Computed values

We ran r²SCAN+U on CoGa2O4 [Fd-3m] and found that its formation energy is -1.96 eV/atom.
We ran r²SCAN on orthorhombic Na₅FeO₃ [Cmc2₁, No. 36] and found that its density is 2.70 g/cm³, its energy above competing phases is 55 meV/atom and its cohesive energy is 3.35 eV/atom.
We ran r²SCAN on MgHgMoO4 [F-43m] and found that its formation energy is -2.06 eV/atom.
We ran HSE on tetragonal Ag₂HgO₂ [P4₃2₁2, No. 96] and found that its calculated band gap is 1.39 eV.
We ran r²SCAN on cubic CsTaF₆ [Fm3̄m, No. 225] and found that its magnetic moment is 0.00 μB/atom.
When Zr2NiIn8 [P4/mmm] is calculated with r²SCAN, the shear modulus is 26.4 GPa and the Young's modulus is 72 GPa.
When monoclinic Li₂MoO₄ [C2/c, No. 15] is calculated with r²SCAN, the volume is 10.0 Å³/atom. Measurements on Li2MoO4 (R-3) find a volume of 13.49 Å³/atom (150 K, diffraction).
We ran r²SCAN+rVV10 on monoclinic ordered AsSe₀.₅S₀.₅ [Pc, No. 7] and found that its density is 4.13 g/cm³, its energy above competing phases is 25 meV/atom and its cohesive energy is 3.09 eV/atom.
When rhombohedral Ba₂MnFeO₆ [R3̄m, No. 166] (transition: Curie) is calculated with r²SCAN+U fit to orders, mean field, the mean-field Curie temperature by the fit to orders is 157 K.
When strontianite (SrCO₃) is calculated with r²SCAN+rVV10, the density is 3.87 g/cm³, the energy above competing phases is -465 meV/atom and the cohesive energy is 6.15 eV/atom. In experiments on SrCO3 (Pnma), the density is 3.7 g/cm³ (strontianite).
We ran r²SCAN on orthorhombic MnGaIr₂O₅F₃ [Pmn2₁, No. 31] and found that its shear modulus is 67 GPa and its Young's modulus is 177 GPa.
When tetragonal Pb₂Hg₄CdF₁₀ [I4/mmm, No. 139] is calculated with G0W0 with spin-orbit coupling, the calculated band gap is 3.95 eV.
We ran r²SCAN+rVV10 on rhombohedral ordered Hg₀.₂₅Zn₀.₇₅ [R3̄m, No. 166] and found that its magnetic moment is 0.00 μB/atom.
We ran r²SCAN+U on orthorhombic FeTiF₇ [Imma, No. 74] and found that its density is 3.01 g/cm³ and its energy above competing phases is 40 meV/atom.
When tetragonal GdAgSn₂ [P4/mmm, No. 123] is calculated with r²SCAN, the largest atomic moment is 7.21 μB, the magnetisation is 0.00 T, the size of the spin polarisation at Fermi level is 0.0 % and the lead of parallel spins over the best other order is -40 meV per magnetic atom.
When CrFeNi2 [I4/mmm] is calculated with r²SCAN, the volume is 11.4 Å³/atom.
We ran GGA-PBE on monoclinic Ca₂CoReO₆ [P2₁/c, No. 14] and found that its volume is 11.6 Å³/atom.
When trigonal TlMgVO₄ [P31c, No. 159] is calculated with r²SCAN, the volume is 17.3 Å³/atom.
We ran r²SCAN+U on tetragonal Rb₂MnICl₃ [I4mm, No. 107] and found that its largest atomic moment is 4.44 μB, its magnetisation is 0.00 T and its lead of parallel spins over the best other order is -23 meV per magnetic atom.
We ran r²SCAN+rVV10 on LuHSe [P-6m2] and found that its formation energy is -1.59 eV/atom.
When Ag2CuNbSe4 [I222] is calculated with vdW-DF-cx, the density is 6.32 g/cm³ and the energy above competing phases is 52 meV/atom.
We ran r²SCAN linear response on NaCoN [P42/mmc] and found that its magnon bandwidth by linear response is 273 meV, its Curie-Weiss temperature by linear response is -546 K, its magnon speed by linear response is 104.3 km/s and its mean-field Néel temperature by linear response is 1039 K.
When hexagonal Co₄NiCu [P6̄, No. 174] is calculated with r²SCAN, the volume is 10.8 Å³/atom.
We ran r²SCAN+rVV10 on monoclinic BeHF [C2, No. 5] and found that its magnetic moment is 0.00 μB/atom.
We ran r²SCAN+U+rVV10 on monoclinic K₂MnI₆ [P2₁/c, No. 14] and found that its calculated band gap is 0.07 eV.
When orthorhombic AlOCl [Pca2₁, No. 29] is calculated with r²SCAN, the density is 2.26 g/cm³, the energy above competing phases is 11 meV/atom and the cohesive energy is 5.20 eV/atom. When AlOCl (Pmmn) is measured, the density is 2.6 g/cm³ (powder, X-ray density, X-ray diffraction).
We ran r²SCAN on orthorhombic Na₃Pd₆Tl₂ [Pmm2, No. 25] and found that its formation energy is -0.12 eV/atom.
We ran a learned potential on orthorhombic Cs₂NaLiF₄ [Amm2, No. 38] and found that its height above the crystal of the lowest other structure that a search finds, as a learned potential alone relaxes both is -48 meV per atom.
We ran r²SCAN+U on tetragonal V₂(PO₄)₂F₃ [I4mm, No. 107] and found that its largest atomic moment is 0.72 μB, its magnetisation is 0.05 T and its lead of parallel spins over the best other order is 49 meV per magnetic atom.
When monoclinic NaBeF₃ [P2₁/c, No. 14] is calculated with r²SCAN+rVV10, the density is 2.84 g/cm³, the energy above competing phases is 11 meV/atom and the cohesive energy is 4.88 eV/atom.
We ran r²SCAN+rVV10 on orthorhombic Cs₂VAs₂ [Ibam, No. 72] (remark: the magnetic order is undecided) and found that its magnetic moment is 0.00 μB/atom.
We ran GGA-PBE on orthorhombic KNaMgTe₂ [Pbcm, No. 57] and found that its formation energy is -0.98 eV/atom.